Compound; Symmetry; Case; Functional; Remark; Result; experiment
palmierite-type Ba3Nb2O8; R-3m; -3% biaxial strain in the (10-10) plane; r2SCAN; -; volume 17 Å³/atom; unstrained Ba3Nb2O8 (R-3m): volume = 17.29 Å³/atom (diffraction)
VCr3S6; R-3; -; HSE06; not the ground state; largest spin moment on one atom 3.078 μB; -